Computed values

Compound, Space group, Case, Theory, Remark, Result, lab value
Ba2Zn2SiSn, P-6m2, "(11-20) surface, 4.5 Å film", r2SCAN, -, ⟨dNN⟩ 2.709 angstrom; extent of the slab's atomic coordinates along the surface normal 2.712 angstrom; minimum interatomic distance 2.291 angstrom, -
ScNi2Sb, Fm-3m, "Ga substituting for Sb, 1 in 8", WC, -, density of states within about 0.4 eV of the Fermi energy 0.530 states/eV per atom, -
CaTiF6, Fm-3m, "(001) face, 16.5 Å film", r2SCAN+D3(BJ), -, IP 9.89 eV, -
ZrTi3Zn8, P3m1, "Cd substituting for Zn (site 1 of 4), 1 in 24", HSE06, -, density of states within about 0.4 eV of the Fermi energy 0.350 states/eV per atom; spin polarization near the Fermi level -7.91 %; total spin moment per cell 17.67 Bohr magnetons; max. atomic spin moment ms 1.556 Bohr magnetons, -
Cd2Hg2SeTe3, Pmm2, "As on the Te site (As_Te) (site 1 of 2), 1 in 12", PBEsol, -, substitution energy E_sub 1.05 eV, -
NbIn, I4/mmm, "neutral vacant Nb site (Va_Nb), 24-atom cell, Nb-rich", PET-OMat-S (machine-learned potential), -, ΔEf 1.43 eV, -
LaCu3S3, R-3, -, HSE06, -, calculated widest band gap in the vicinity of the Fermi level 2.204 eV; calculated energy separation between the highest filled and lowest empty states 2.204 eV, -
Mo2SeTe3, P2/m, "isolated sheet, 4 layers", HSE06, -, average electron effective mass 0.55 mₑ, -
Ta4W3, I4/mmm, "neutral W vacancy (next to 4 Ta and 4 W), 35-atom cell", PBEsol, -, density of states within about 0.4 eV of the Fermi energy 0.891 states/eV per atom, -
La2Ni2Sn, P4/mbm, "(100) surface, 3.7 Å film", HSE12, doubtful: it includes the strain energy of another functional's geometry, E_surf 1.08 J/m², -
RuAl8, I4/mmm, "(110) face, 11.9 Å film", HSE12s, -, density of states within about 0.2 eV of the Fermi energy 0.407 states/eV per atom, -
CuInBrI3, P1, -, r2SCAN, -, a-axis lattice constant 6.200 angstrom; b 6.340 angstrom; unit cell dimension c 7.289 angstrom, -
HfSnS2Se2, C2, "Cl substituting for S (3-fold site), 1 in 8", HSE06, -, calculated widest band gap in the vicinity of the Fermi level 0.489 eV; calculated energy separation between the highest filled and lowest empty states 0.000 eV, -
Sb2SnTe4Se, P1, -, MS-B86bl, doubtful, harmonic mean of the directional hole effective masses 0.425 mₑ, -
Pb6S2Se3Te, P-3m1, "neutral Te on the S site (Te_S), 48-atom cell, from the pure elements", AM05, doubtful: it includes the strain energy of another functional's geometry, ΔEf 0.32 eV, -
Mg2Rh, I4/mmm, "neutral Rh vacancy, 27-atom cell", TPSS, -, density of states within about 0.4 eV of the Fermi energy 0.359 states/eV per atom, -
Ag6NiRh2Au3, Cmmm, -, PBEsol, -, energy relative to the composition-weighted average of Ag2NiAu and Ag2RhAu in their P4/mmm forms 5.288 meV/atom; VRH Poisson's ratio 0.378; vL (polycrystal) 4.024 km s⁻¹; transverse acoustic velocity vT in polycrystalline form 1.782 km s⁻¹; Debye temperature from elastic constants 239.3 K, -
La2CrO6, C2/c, "N on the O site (N_O) (site 3 of 3), 1 in 24", HSE06, -, a-axis lattice constant 14.38 angstrom; b 4.416 angstrom; unit cell dimension c 8.518 angstrom; mean dopant-site bond length (CN = 5) 2.498 angstrom; change in average atomic volume 0.646 %, -
Li2PbGeSe4, I-42m, -, HSE06, -, calculated bandgap energy 2.40 eV, -
Mg2Ge2PSb2As, C2, -, r2SCAN0, doubtful: it includes the strain energy of another functional's geometry, energy relative to the composition-weighted average of Mg2Ge2PAs3 and Mg2Ge2PSb3 in their C2 forms 24.32 meV/atom, -
MgPt2Ga, P4/mmm, "Ni on the Pt site (Ni_Pt), 1 in 16", r2SCAN, -, substitution energy E_sub 1.04 eV, -
Ti6Cu4In5Pb, Amm2, -, HSE06, -, density of states within about 0.4 eV of the Fermi energy 0.443 states/eV per atom, -
Mo5WSi2, P-4m2, -, HSE06, -, compression modulus 283 GPa, -
InCrO2, R-3m, -, r2SCAN, -, volume per atom 12.7 Å³/atom, -
Al2B4N5As, Cm, "neutral vacant N site (Va_N) (site 1 of 5), 24-atom cell, from the pure elements", PBEsol, -, ΔEf 3.67 eV, -
ScCr5, C2/m, -, r2SCAN+rVV10, -, ΔHf 0.47 eV atom⁻¹, -
Pt5Sn, C2/m, "(100) face, 16.7 Å film", HISS, -, calculated bandgap energy 0.00 eV, -
Ga2Te5, C2/m, "sheet, 1 layer", HISS, -, calculated lowest direct bandgap 1.895 eV, "Ga2Te5 (I4/m): smallest direct gap = 1.36 eV (film, optical absorption corrected for scattering)"
BaCuAlSi2, I-4m2, "(100) surface, 4.3 Å film", PBEsol, -, work function φ 3.18 eV, -
InGaZnO4, R3m, "Na on the In site (Na_In), 1 in 7", PBEsol, -, total spin moment per cell 2 Bohr magnetons; max. atomic spin moment ms 0.146 Bohr magnetons, -
RbLi2YCl6, R-3, "neutral Cl self-interstitial (Cl_i), 40-atom cell, from the pure elements", r2SCAN, doubtful: it includes the strain energy of another functional's geometry, ΔEf 0.76 eV, -
CsHgBrI2, P21/m, "(010) surface, 6.7 Å film", HSE06, -, calculated lowest direct bandgap 3.888 eV, -